trigonal Pb3Be3(TeO6)(PO4)2 (space group P321) | r2SCAN+rVV10 | mass per unit volume: 6.55 g/cm³ | energy above the lowest-energy combination of other phases: 19 meV per atom | cohesive energy per atom: 5.23 eV atom⁻¹
Cs3SrF5 (space group Amm2) | r²SCAN | volume: 25.4 Å^3/atom
tetragonal elemental antimony (space group I4/mcm) | PBE | volume: 29.1 Å^3/atom; vs lab value: Sb (R-3m): volume = 30.21 Å³/atom (299 K, diffraction)
Ge2W5As2Te10 (space group P-6m2) | a learned potential, which relaxed it where DFT didn't | volume of the structure optimised with an ML potential alone: 24.80 Å^3/atom | formation energy from geometry optimization with a machine learning interatomic potential alone: -0.091 eV atom⁻¹ | E_hull (ML potential only, no DFT relaxation): 36 meV per atom
trigonal Ta3S4 (space group P-3m1) | r2SCAN+rVV10 | mass per unit volume: 9.37 g/cm³ | cohesive energy per atom: 6.22 eV atom⁻¹ | total density of states (TDOS) at E_F: 0.349 per eV per atom
antifluorite dilithium selenide, start: r²SCAN | GW (G0W0 from r2SCAN) | calculated energy gap: 4.95 eV
epsilon-niobium mononitride (space group P6_3/mmc) | r²SCAN | volume: 10.7 Å^3/atom; vs lab value: NbN (Fm-3m): volume = 10.47 Å³/atom (diffraction)
URuSb (space group P-62m) | r²SCAN | magnetic moment per atom: 0.75 μB per atom
trigonal zirconium tungstate (space group P-3m1) | r²SCAN | volume: 16.8 Å^3/atom; vs lab value: ZrW2O8 (P213): volume = 17.44 Å³/atom (diffraction)
AlB2-type niobium diboride (space group P6/mmm), no spin | r²SCAN | mass per unit volume: 6.87 g/cm³ | cohesive energy per atom: 7.03 eV atom⁻¹ | total density of states (TDOS) at E_F: 0.33 per eV per atom; vs lab value: NbB2 (P6/mmm): cohesive energy = 480.3 kcal/mol (derived from formation enthalpy at 298 K); NbB2 (ε, hexagonal, P6/mmm): density = 7 g/cm³ (theoretical density)
trigonal Li2BaMnV2O8 (space group P-3) | r2SCAN+U (remark: the magnetic order is undecided) | magnetic moment per atom: 0.00 μB per atom
triclinic Ba3La2Fe3O12 (space group P1) | r2SCAN+U | calculated energy gap: 0.12 eV